DFT results

Calculations on La₂FeSnO₆ [R3̄] with r²SCAN (remark: not the ground state) yield a largest single-site spin moment (m_max) of 3.550 Bohr magnetons.

With LDA, we obtain for TiIrZn₂(100) [P2₁/m] (film thickness 9.9 Å) a work function φ of 4.82 eV.

With vdW-DF-C09, we obtain for a neutral Pt-site vacancy (next to 6 Pt, 1 Sc and 7 Y) in Y₅ScPt₆ [C2/m] (vs. pure elements, 24 atoms/cell) (remark: doubtful: it includes the strain energy of another functional's geometry) a defect formation energy of 2.47 eV.

With HSE06, we obtain for a neutral Zr-site vacancy in ZrNi₂Cu [I4/mmm] (vs. pure elements, 32 atoms/cell) (remark: doubtful: it includes the strain energy of another functional's geometry) a defect formation energy of 3.63 eV.

Calculations on a neutral Ca-site vacancy in a sheet of Ca₂MnBr₆ (calculated in a cell of 27 atoms) with r2SCAN+rVV10 yield a net spin magnetization integrated over the cell of 13 Bohr magnetons and a largest single-site spin moment (m_max) of 4.558 Bohr magnetons.

Calculations on vanadium replacing Ti (next to 3 C) in Ti₄Ga₂CN [P3̄m1] (1 out of 16) with r2SCAN+SOC yield a DOS near EF (about ±0.4 eV) of 0.391 states/eV per atom.

With PBEsol, we obtain for the (010) surface of MnBiS2Cl [Pnma] (3.8 Å film) (remark: not the ground state) a largest single-site spin moment (m_max) of 4.213 Bohr magnetons.

With r²SCAN, we obtain for MnBiO₄(110) [I4₁/amd] (film thickness 5.1 Å) a nearest-neighbor distance averaged over all atoms of 1.776 Å, a slab thickness between the outermost nuclei of 4.297 Å and a separation of the closest pair of atoms of 1.630 Å.

Calculations on a (100) slab of Cd₃Zn₂S₅ (~8 Å slab cut parallel to {110} of the cubic parent structure, with Se occupying the outermost S sites) with HSE06 yield an ionization potential (IP) of 6.29 eV.

Calculations on Sb substituting for Ir in Y2Ir2O7 [Fd-3m] (1 in 8) with r²SCAN (remark: doubtful: two programs disagree under PBEsol) yield a substitution energy E_sub of -2.39 eV.

With PBEsol, we obtain for Ta replacing Ti in Hf₄TiC₅ [I4/m] (1 out of 4) a DOS near EF (about ±0.4 eV) of 0.153 states/eV per atom.

Calculations on Cl substituting for S (5-fold site) in RbUCuS3 [Cmcm] (1 in 18) with PBEsol yield a lattice constant a of 3.899 Å, a b of 14.48 Å, a lattice constant c of 10.13 Å, a mean distance between the dopant and the closest atom of 2.509 Å and a change in average atomic volume of 0.314 %.

With AM05+U, we obtain for Ba₂YFe₃O₈ [P4/mmm] (remark: not the ground state) a DOS near EF (about ±0.4 eV) of 0.075 states/eV per atom, a spin polarisation in the vicinity of the Fermi level of -53.77 % and a largest single-site spin moment (m_max) of 4.234 Bohr magnetons. Experimentally, it has an ordered moment of 3.49 μB (for Fe, 295 K, neutron powder diffraction).

With r2SCAN+SOC, we obtain for Pb replacing In in AuAg₂In [P4/mmm] (1 out of 8) a DOS near EF (about ±0.4 eV) of 0.303 states/eV per atom.

With SG4, we obtain for a neutral Sb-site vacancy (4-fold site) in LaIrRhSb₂ [P4/nmm] (vs. pure elements, 30 atoms/cell) (remark: doubtful: it includes the strain energy of another functional's geometry) a defect formation energy of 2.99 eV.

Calculations on a neutral Te vacancy (site 1 of 7) in Pb2Cd5Te7 [P1] (28-atom cell, from the pure elements) with r²SCAN (remark: doubtful: it includes the strain energy of another functional's geometry) yield a defect formation energy of 2.29 eV.